Computed values

[DFT-r2SCAN] ordered Hf0.5Ti0.5Si in P21/c, 2 + 2 superlattice: volumetric mass density = 7.378 g cm⁻³, average nearest-neighbor distance = 2.510 Å, a-axis length = 7.387 Å, b-axis lattice constant = 5.124 Å, lattice parameter c = 6.719 Å, lattice angle β of the conventional cell = 90.05 deg
[DFT-PBEsol] Hf3CN in R32: volumetric mass density = 13.38 g cm⁻³, average nearest-neighbor distance = 2.241 Å, a-axis length = 5.569 Å, lattice parameter c = 15.56 Å, average distance from Hf to its 4 nearest neighbors = 2.257 Å
[PBE+D3(BJ)] HfZrSe2Te2 in C2/m, 2 + 2 superlattice: volumetric mass density = 7.078 g cm⁻³, average nearest-neighbor distance = 2.733 Å, a-axis length = 14.19 Å, b-axis lattice constant = 3.819 Å, lattice parameter c = 13.13 Å, lattice angle β of the conventional cell = 115.8 deg
[DFT-PBE] TiSiGe2 in P-4m2, 1 + 1 superlattice: volumetric mass density = 3.872 g cm⁻³, average nearest-neighbor distance = 2.461 Å, a-axis length = 3.932 Å, lattice parameter c = 6.135 Å, average distance from Si to its 4 nearest neighbors = 2.428 Å, average distance from Ti to its 4 nearest neighbors = 2.563 Å
[DFT-r2SCAN] NaCl-type zinc monosulfide: volumetric mass density = 4.985 g cm⁻³, average nearest-neighbor distance = 2.532 Å, a-axis length = 5.063 Å, average distance from Zn to its 6 nearest neighbors = 2.532 Å [measured: ZnS (phase not stated): density 4.09 g/cm³ (300 K)]
[rev-vdW-DF2] SnGe3S2Te2 in Pm: volumetric mass density = 5.253 g cm⁻³, average nearest-neighbor distance = 2.554 Å, a-axis length = 4.440 Å, b-axis lattice constant = 4.044 Å, lattice parameter c = 11.55 Å, lattice angle β of the conventional cell = 90.76 deg
[DFT-PBEsol] ZrTaCP in P4/mmm: volumetric mass density = 9.160 g cm⁻³, average nearest-neighbor distance = 2.412 Å, a-axis length = 3.441 Å, lattice parameter c = 4.824 Å, average distance from P to its 6 nearest neighbors = 2.426 Å
[DFT-PBE] PdCuSn2 in Pmma: volumetric mass density = 8.412 g cm⁻³, average nearest-neighbor distance = 2.727 Å, a-axis length = 5.452 Å, b-axis lattice constant = 4.128 Å, lattice parameter c = 7.147 Å, average distance from Pd to its 8 nearest neighbors = 2.752 Å
[DFT (LDA)] PbSnSTe in P4/mmm: volumetric mass density = 7.125 g cm⁻³, average nearest-neighbor distance = 3.030 Å, a-axis length = 4.321 Å, lattice parameter c = 6.061 Å, average distance from S to its 6 nearest neighbors = 3.047 Å
[DFT-PBE] Cu2MnSnSe2S2 in P-421m, 2 + 2 superlattice: volumetric mass density = 4.848 g cm⁻³, average nearest-neighbor distance = 2.397 Å, a-axis length = 5.654 Å, lattice parameter c = 11.20 Å, average distance from S to its 4 nearest neighbors = 2.392 Å, average distance from Se to its 4 nearest neighbors = 2.498 Å
[DFT-PBE] AlGaSb2 in P-4m2: volumetric mass density = 4.687 g cm⁻³, average nearest-neighbor distance = 2.695 Å, a-axis length = 4.404 Å, lattice parameter c = 6.215 Å, average distance from Al to its 4 nearest neighbors = 2.695 Å
[DFT-PBE] Ti2TaNbMo4 in P2/m, 1 + 1 superlattice: volumetric mass density = 9.521 g cm⁻³, average nearest-neighbor distance = 2.723 Å, a-axis length = 2.829 Å, b-axis lattice constant = 8.822 Å, lattice parameter c = 5.326 Å, lattice angle β of the conventional cell = 98.69 deg
[DFT-PBE] AlGaNP in Pm, 1 + 1 superlattice: volumetric mass density = 3.742 g cm⁻³, average nearest-neighbor distance = 2.062 Å, a-axis length = 6.093 Å, b-axis lattice constant = 3.518 Å, lattice parameter c = 6.200 Å, lattice angle β of the conventional cell = 108.9 deg
[DFT-PBEsol] AgAuYTlO4 in P-6m2, 2 + 2 superlattice: volumetric mass density = 8.483 g cm⁻³, average nearest-neighbor distance = 2.084 Å, a-axis length = 3.483 Å, lattice parameter c = 24.67 Å, average distance from Y to its 6 nearest neighbors = 2.256 Å, average distance from Tl to its 6 nearest neighbors = 2.293 Å
[DFT-PBE] ZrNbCN in Pmm2, 4 + 4 superlattice: volumetric mass density = 7.404 g cm⁻³, average nearest-neighbor distance = 2.256 Å, a-axis length = 3.219 Å, b-axis lattice constant = 4.536 Å, lattice parameter c = 12.91 Å, average distance from N to its 6 nearest neighbors = 2.278 Å
[DFT-PBEsol] CrFe in P4/nmm, 2 + 2 superlattice (remark: not the ground state): volumetric mass density = 8.181 g cm⁻³, average nearest-neighbor distance = 2.419 Å, a-axis length = 2.830 Å, lattice parameter c = 5.467 Å, average distance from Cr to its 8 nearest neighbors = 2.421 Å, average distance from Fe to its 8 nearest neighbors = 2.426 Å
[DFT-PBE] ordered LiBr0.5Cl0.5 in R-3m, 4 + 4 superlattice: volumetric mass density = 2.824 g cm⁻³, average nearest-neighbor distance = 2.663 Å, a-axis length = 3.776 Å, lattice parameter c = 73.86 Å, average distance from Cl to its 6 nearest neighbors = 2.624 Å, average distance from Br to its 6 nearest neighbors = 2.714 Å
[DFT-PBE] HfCrN2 in P-3m1: volumetric mass density = 10.07 g cm⁻³, average nearest-neighbor distance = 2.176 Å, a-axis length = 3.056 Å, lattice parameter c = 5.272 Å, average distance from Cr to its 6 nearest neighbors = 2.148 Å
[DFT-PBEsol] FeCo2Mn in P4/mmm (remark: doubtful): volumetric mass density = 9.069 g cm⁻³, average nearest-neighbor distance = 2.446 Å, a-axis length = 3.500 Å, lattice parameter c = 3.418 Å, average distance from Mn to its 12 nearest neighbors = 2.456 Å
[DFT-PBE] rock-salt lithium bromide: volumetric mass density = 3.446 g cm⁻³, average nearest-neighbor distance = 2.755 Å, a-axis length = 5.511 Å, average distance from Br to its 6 nearest neighbors = 2.755 Å [measured: density 3.46 g/cm³ (cubic, 298 K), a = 5.5 Å (rock-salt, powder X-ray diffraction)]
[DFT-PBE] AgIr in P4/mmm, 3 + 3 superlattice: volumetric mass density = 15.59 g cm⁻³, average nearest-neighbor distance = 2.740 Å, a-axis length = 2.785 Å, lattice parameter c = 12.36 Å, average distance from Ir to its 12 nearest neighbors = 2.772 Å, average distance from Ag to its 12 nearest neighbors = 2.888 Å
[DFT-PBEsol] ScInB2O6 in R-3, 1 + 1 superlattice: volumetric mass density = 4.499 g cm⁻³, average nearest-neighbor distance = 1.536 Å, a-axis length = 4.813 Å, lattice parameter c = 15.31 Å, average distance from Sc to its 6 nearest neighbors = 2.114 Å, average distance from In to its 6 nearest neighbors = 2.179 Å
[DFT-PBEsol] GdC in Fm-3m: volumetric mass density = 8.592 g cm⁻³, average nearest-neighbor distance = 2.538 Å, a-axis length = 5.077 Å, average distance from C to its 6 nearest neighbors = 2.538 Å
[DFT (LDA)] RuPtIr2Co2 in Pm, 2 + 2 superlattice: volumetric mass density = 17.24 g cm⁻³, average nearest-neighbor distance = 2.521 Å, a-axis length = 6.318 Å, b-axis lattice constant = 2.646 Å, lattice parameter c = 9.202 Å, lattice angle β of the conventional cell = 90.05 deg
[DFT-PBEsol] dicesium selenide in Fm-3m: volumetric mass density = 4.002 g cm⁻³, average nearest-neighbor distance = 3.595 Å, a-axis length = 8.302 Å, average distance from Cs to its 4 nearest neighbors = 3.595 Å [measured: Cs2Se (phase not stated): density 4.39 g/cm³ (pycnometric)]
[r2SCAN+rVV10] Nb2MoWS2Se6 in Pm, 2 + 2 superlattice: volumetric mass density = 6.673 g cm⁻³, average nearest-neighbor distance = 2.502 Å, a-axis length = 5.812 Å, b-axis lattice constant = 3.359 Å, lattice parameter c = 25.58 Å, lattice angle β of the conventional cell = 90.00 deg
[DFT-PBE] KAgTa2O6 in P4/mmm, 1 + 1 superlattice: volumetric mass density = 7.800 g cm⁻³, average nearest-neighbor distance = 2.167 Å, a-axis length = 4.009 Å, lattice parameter c = 8.014 Å, average distance from K to its 12 nearest neighbors = 2.835 Å, average distance from Ag to its 12 nearest neighbors = 2.833 Å
[DFT-PBEsol] BaGa4 in I4/mmm: volumetric mass density = 6.359 g cm⁻³, average nearest-neighbor distance = 2.775 Å, a-axis length = 4.538 Å, lattice parameter c = 10.56 Å, average distance from Ga to its 4 nearest neighbors = 2.634 Å [measured: a = 4.566, c = 10.778 Å (powder X-ray diffraction)]
[DFT-PBE] ZnTiCSe in Pmm2: volumetric mass density = 4.794 g cm⁻³, average nearest-neighbor distance = 2.134 Å, a-axis length = 3.534 Å, b-axis lattice constant = 3.682 Å, lattice parameter c = 5.436 Å, average distance from Zn to its 2 nearest neighbors = 2.042 Å
[DFT-PBE] CrFeC2 in P-6m2: volumetric mass density = 5.677 g cm⁻³, average nearest-neighbor distance = 1.936 Å, a-axis length = 3.353 Å, lattice parameter c = 3.962 Å, average distance from C to its 4 nearest neighbors = 1.947 Å
[DFT-PBEsol] BAlAs2 in P3m1: volumetric mass density = 4.320 g cm⁻³, average nearest-neighbor distance = 2.179 Å, a-axis length = 3.654 Å, lattice parameter c = 6.237 Å, average distance from As to its 4 nearest neighbors = 2.278 Å
[DFT-PBEsol] PdPtSi2 in Pmn21, 2 + 2 superlattice: volumetric mass density = 10.08 g cm⁻³, average nearest-neighbor distance = 2.427 Å, a-axis length = 3.542 Å, b-axis lattice constant = 11.14 Å, lattice parameter c = 5.975 Å, average distance from Pd to its 10 nearest neighbors = 2.651 Å